Simulation summary

Ir2AuZn4 (Cmmm) by r²SCAN => volume 15.3 Å³ per atom
τ-Hf2Ni21B6 by r²SCAN => volume 9.9 Å³ per atom
Na2LiPuBr6 (R3, rhombohedral) by r2SCAN+U => volume 30.1 Å³ per atom
Ta3Cr2Ru (P4/mmm, tetragonal) by r²SCAN => volume 15.0 Å³ per atom
Sc5Ir6Zn (Immm) by r²SCAN => volume 16.0 Å³ per atom
K2GaNp3O12 (C2/m, monoclinic) by r²SCAN => volume 17.1 Å³ per atom
Nb2PdAl3 (P6_3/mmc, hexagonal) by r²SCAN => volume 15.6 Å³ per atom
LaBi3Te6 (P21/m) by r2SCAN+rVV10 => volume 35.6 Å³ per atom
ZrIBr (P2_1/m, monoclinic) by r2SCAN+rVV10 => volume 28.9 Å³ per atom
NbPd2Au6 (C2/m, monoclinic) by r²SCAN => volume 16.9 Å³ per atom
AgSbSO2F6 (P21/c) by r²SCAN => volume 15.3 Å³ per atom
La3Pt4In7 (C2/m) by r²SCAN => volume 23.2 Å³ per atom
Na4CuAgAs2 (C2/m, monoclinic) by r²SCAN => volume 21.7 Å³ per atom
CaScAl2 (P4/mmm, tetragonal) by r²SCAN => volume 22.1 Å³ per atom
LaIrAl2 (R-3m) by r²SCAN => volume 21.5 Å³ per atom
CsScSn2F8 (P-1, triclinic) by r²SCAN => volume 19.2 Å³ per atom
YCuSb2 (P4/nmm) by r²SCAN => volume 22.9 Å³ per atom
InGa2Te3 (C2/m, monoclinic) by r2SCAN+rVV10 => volume 32.2 Å³ per atom
KNa2MnBr6 (P1) by r2SCAN+U+rVV10 => volume 30.0 Å³ per atom
Rb4TiO4 (P-1, triclinic) by r²SCAN => volume 21.4 Å³ per atom
BiSc2NbO8 (Cmmm) by r²SCAN => volume 12.4 Å³ per atom
Na3GaSn3S8 (R-3m) by r²SCAN => volume 22.3 Å³ per atom
BaAg2VSe3S (P1) by r2SCAN+rVV10 => volume 25.1 Å³ per atom
NiPtGe2 (Pmc21) by r²SCAN => volume 14.8 Å³ per atom
Mg3FeCr8O16 (P1, triclinic) by r2SCAN+U => volume 10.4 Å³ per atom
GdAgGe (P-62m, hexagonal) by r²SCAN => volume 21.1 Å³ per atom [experiment: volume 20.92 Å³/atom (diffraction)]
Y2MgPd3 (P-3m1, trigonal) by r²SCAN => volume 19.8 Å³ per atom
La2MgRuC (P4/mmm, tetragonal) by r²SCAN => volume 23.1 Å³ per atom
CuSO4 (C2/c, monoclinic) by r²SCAN => volume 12.8 Å³ per atom [experiment: CuSO4 (Pnma): volume 11.36 Å³/atom (diffraction)]
RbKUBr6 (P-31c, trigonal) by r2SCAN+U => volume 42.7 Å³ per atom
Pt3Cu3Ga2 (Pmmm, orthorhombic) by r²SCAN => volume 13.6 Å³ per atom
K3Ni2AsO6 (C2/m, monoclinic) by r2SCAN+U => volume 12.0 Å³ per atom